r2SCAN run on Ag3RuF7 [Cm] finished: dE_g/dP = -3.4 meV/GPa, calculated band gap volume deformation potential = 0.12 eV, calculated rate of change of the minimum vertical gap with the natural logarithm of volume = 0.12 eV, inverse volume compressibility = 35.0 GPa
r2SCAN run on Egyptian blue (calcium copper silicate) finished: dE_g/dP = 8.4 meV/GPa, calculated band gap volume deformation potential = -0.88 eV, calculated rate of change of the minimum vertical gap with the natural logarithm of volume = -2.87 eV, d(log moment)/d(log volume) = 0.03, inverse volume compressibility = 105 GPa
r2SCAN run on RbV3O8 [P21/m] finished: dE_g/dP = 15.9 meV/GPa, calculated band gap volume deformation potential = -0.45 eV, calculated rate of change of the minimum vertical gap with the natural logarithm of volume = -0.21 eV, inverse volume compressibility = 28.4 GPa
r2SCAN run on Ba8In8O19 [Cm] finished: dE_g/dP = 47.7 meV/GPa, calculated band gap volume deformation potential = -4.59 eV, inverse volume compressibility = 96.1 GPa
r2SCAN+U run on Sr3VSi2O8 [P-3m1] finished: dE_g/dP = 21.4 meV/GPa, calculated band gap volume deformation potential = -2.34 eV, calculated rate of change of the minimum vertical gap with the natural logarithm of volume = -2.73 eV, d(log moment)/d(log volume) = 0.04, inverse volume compressibility = 109 GPa
r2SCAN run on BaSb2Xe5F22 [Fmmm] finished: dE_g/dP = -80.1 meV/GPa, calculated band gap volume deformation potential = 1.39 eV, inverse volume compressibility = 17.4 GPa
r2SCAN run on SrLa2F8 [Cm] finished: dE_g/dP = 25.8 meV/GPa, calculated band gap volume deformation potential = -1.54 eV, calculated rate of change of the minimum vertical gap with the natural logarithm of volume = -1.39 eV, inverse volume compressibility = 59.6 GPa
r2SCAN+rVV10 run on rhenium ditelluride [P-1] finished: dE_g/dP = -148 meV/GPa, calculated band gap volume deformation potential = 4.54 eV, calculated rate of change of the minimum vertical gap with the natural logarithm of volume = 1.98 eV, inverse volume compressibility = 30.7 GPa
r2SCAN+rVV10 run on C7H16ClNO4 [P21] finished: dE_g/dP = 87.1 meV/GPa, calculated band gap volume deformation potential = -1.56 eV, calculated rate of change of the minimum vertical gap with the natural logarithm of volume = -1.29 eV, inverse volume compressibility = 17.9 GPa
r2SCAN run on Ga2(HPO3)3·4H2O [P21] finished: dE_g/dP = 145 meV/GPa, calculated band gap volume deformation potential = -3.83 eV, calculated rate of change of the minimum vertical gap with the natural logarithm of volume = -3.75 eV, inverse volume compressibility = 26.5 GPa
r2SCAN+rVV10 run on diindium triselenide [P-3m1] finished: dE_g/dP = -164 meV/GPa, calculated band gap volume deformation potential = 4.92 eV, calculated rate of change of the minimum vertical gap with the natural logarithm of volume = 0.73 eV, inverse volume compressibility = 29.9 GPa [expt.: In2Se3 (beta' (monoclinic, layered), C2/m): bulk modulus = 41.7 GPa (powder, synchrotron XRD in diamond anvil cell)]
r2SCAN+U run on MgV2O2(PO4)2 [P1] finished: dE_g/dP = -7.9 meV/GPa, calculated band gap volume deformation potential = 0.86 eV, calculated rate of change of the minimum vertical gap with the natural logarithm of volume = 0.70 eV, d(log moment)/d(log volume) = 0.33, inverse volume compressibility = 108 GPa
r2SCAN run on Ba2CaIrO6 [Fm-3m] finished: dE_g/dP = -9.8 meV/GPa, calculated band gap volume deformation potential = 1.20 eV, calculated rate of change of the minimum vertical gap with the natural logarithm of volume = 1.10 eV, d(log moment)/d(log volume) = 0.15, inverse volume compressibility = 122 GPa
r2SCAN run on holmium hydride oxide [F-43m] (remark: 4f levels left out) finished: dE_g/dP = 9.7 meV/GPa, calculated band gap volume deformation potential = -1.38 eV, calculated rate of change of the minimum vertical gap with the natural logarithm of volume = -1.41 eV, inverse volume compressibility = 142 GPa
r2SCAN+rVV10 run on C18H12ClCu2N4O2 [Ama2] finished: dE_g/dP = 34.6 meV/GPa, calculated band gap volume deformation potential = -0.51 eV, calculated rate of change of the minimum vertical gap with the natural logarithm of volume = -0.51 eV, inverse volume compressibility = 14.6 GPa
r2SCAN run on Tm2MoO6 [C2/c] (remark: 4f levels left out) finished: dE_g/dP = -21.5 meV/GPa, calculated band gap volume deformation potential = 2.96 eV, calculated rate of change of the minimum vertical gap with the natural logarithm of volume = 3.05 eV, inverse volume compressibility = 137 GPa
r2SCAN run on In3PO4 [P63] finished: dE_g/dP = -326 meV/GPa, calculated band gap volume deformation potential = 5.85 eV, inverse volume compressibility = 18.0 GPa
r2SCAN+rVV10 run on C5H3CdN5O2 [P21/c] finished: dE_g/dP = -88.9 meV/GPa, calculated band gap volume deformation potential = 1.30 eV, calculated rate of change of the minimum vertical gap with the natural logarithm of volume = 1.07 eV, inverse volume compressibility = 14.7 GPa
r2SCAN+rVV10 run on C4H6AgN3 [I-42d] finished: dE_g/dP = -190 meV/GPa, calculated band gap volume deformation potential = 3.65 eV, calculated rate of change of the minimum vertical gap with the natural logarithm of volume = 1.62 eV, inverse volume compressibility = 19.2 GPa
r2SCAN run on Li3IrH6 [Pnma] finished: dE_g/dP = -28.4 meV/GPa, calculated band gap volume deformation potential = 1.13 eV, calculated rate of change of the minimum vertical gap with the natural logarithm of volume = -0.37 eV, inverse volume compressibility = 39.9 GPa
r2SCAN+rVV10 run on C12H10Cl2CsN2O4 [P-1] finished: dE_g/dP = -76.8 meV/GPa, calculated band gap volume deformation potential = 0.96 eV, calculated rate of change of the minimum vertical gap with the natural logarithm of volume = 0.88 eV, inverse volume compressibility = 12.5 GPa
r2SCAN run on Ag2BeSnS4 [I-4] finished: dE_g/dP = 30.9 meV/GPa, calculated band gap volume deformation potential = -2.04 eV, calculated rate of change of the minimum vertical gap with the natural logarithm of volume = -2.04 eV, inverse volume compressibility = 66.1 GPa
r2SCAN run on Y3(BO3)S3 [P-1] finished: dE_g/dP = -21.5 meV/GPa, calculated band gap volume deformation potential = 2.16 eV, calculated rate of change of the minimum vertical gap with the natural logarithm of volume = 2.06 eV, inverse volume compressibility = 101 GPa
r2SCAN+rVV10 run on CoAu2(CN)8·8H2O [P-1] finished: dE_g/dP = -18.1 meV/GPa, calculated band gap volume deformation potential = 0.32 eV, calculated rate of change of the minimum vertical gap with the natural logarithm of volume = 0.28 eV, d(log moment)/d(log volume) = -0.04, inverse volume compressibility = 17.4 GPa
r2SCAN run on TmPS [Pnma] (remark: 4f levels left out) finished: dE_g/dP = -69.8 meV/GPa, calculated band gap volume deformation potential = 6.35 eV, calculated rate of change of the minimum vertical gap with the natural logarithm of volume = 6.28 eV, inverse volume compressibility = 90.9 GPa
r2SCAN run on Rb2GeB4O9 [P21] finished: dE_g/dP = 76.4 meV/GPa, calculated band gap volume deformation potential = -2.99 eV, calculated rate of change of the minimum vertical gap with the natural logarithm of volume = -3.26 eV, inverse volume compressibility = 39.1 GPa
r2SCAN+U run on LaMgMnSnO6 [Pc] finished: dE_g/dP = -30.0 meV/GPa, calculated band gap volume deformation potential = 4.14 eV, calculated rate of change of the minimum vertical gap with the natural logarithm of volume = 4.14 eV, d(log moment)/d(log volume) = 0.26, inverse volume compressibility = 138 GPa
r2SCAN+U run on In2GaVO6 [R3] finished: dE_g/dP = 1.1 meV/GPa, calculated band gap volume deformation potential = -0.20 eV, d(log moment)/d(log volume) = 0.14, inverse volume compressibility = 188 GPa
r2SCAN run on Ba2Mg12Sn7 [P-3] finished: dE_g/dP = -10.8 meV/GPa, calculated band gap volume deformation potential = 0.46 eV, calculated rate of change of the minimum vertical gap with the natural logarithm of volume = 0.35 eV, inverse volume compressibility = 43.1 GPa
r2SCAN+U run on MgZnMnF6 [P-31c] finished: dE_g/dP = -17.3 meV/GPa, calculated band gap volume deformation potential = 1.63 eV, calculated rate of change of the minimum vertical gap with the natural logarithm of volume = 1.63 eV, d(log moment)/d(log volume) = 0.00, inverse volume compressibility = 94.6 GPa
r2SCAN+rVV10 run on Ca2SiSe4 [P21/m] finished: dE_g/dP = -83.8 meV/GPa, calculated band gap volume deformation potential = 3.35 eV, calculated rate of change of the minimum vertical gap with the natural logarithm of volume = -0.02 eV, inverse volume compressibility = 39.9 GPa
r2SCAN+rVV10 run on C34H18O20Sr5 [P-1] finished: dE_g/dP = -43.0 meV/GPa, calculated band gap volume deformation potential = 0.99 eV, calculated rate of change of the minimum vertical gap with the natural logarithm of volume = 1.09 eV, inverse volume compressibility = 22.9 GPa